Computed values

rVV10 predicts that ordered Al0.5In0.5P (P4/mmm) has a density of states within about 0.2 eV of the Fermi level of 0.542 states/eV per atom.
PBE predicts that TiFe (Pm-3m) has a volume of 12.9 Å³/atom. Experimentally, it has a volume of 13.18 Å³/atom (diffraction).
PET-OMat-S (machine-learned potential) predicts that an atomically thin sheet of ordered GeTe0.75S0.25 (both in-plane lattice constants changed by +2.4%) has an energy relative to the unstrained cell of 6.723 meV/atom and a mean in-plane stress, positive in tension of 0.910 N/m.
PBE gives Sr2ScTaO6 (P4/mmm) a volume of 13.7 Å³/atom.